DFT results

Q: What does DFT-PBEsol give for Ir2InSn (P4/mmm, tetragonal)?
A: The V/N is 17 Å3/atom.

Task: estimate the r²SCAN+SOC result for MgCu4Al (F-43m).
Answer: V/N 13 Å3/atom

Q: What does DFT-PBEsol give for AuPd2Sn (P3m1, trigonal)?
A: The V/N is 17 Å3/atom.

Q: What does rVV10 give for Ti2SSe3 (P-3m1)?
A: The V/N is 22 Å3/atom.

Q: What does optB88-vdW give for BaAuAs (P-6m2)?
A: The V/N is 28 Å3/atom.

Q: What does optB86b-vdW give for CsBaF3 (R3c, rhombohedral)?
A: The V/N is 24 Å3/atom.

Experimentally, unstrained LiH (Fm-3m) has a volume of 8.16 Å³/atom (diffraction).
Q: What does r²SCAN+D4 give for LiH (R3m) (-3% biaxial strain in the (0001) plane)?
A: The V/N is 8 Å3/atom.

Task: estimate the HSE06+D3 result for ordered Zr0.5Ti0.5Br4 (P2, monoclinic).
Answer: V/N 33 Å3/atom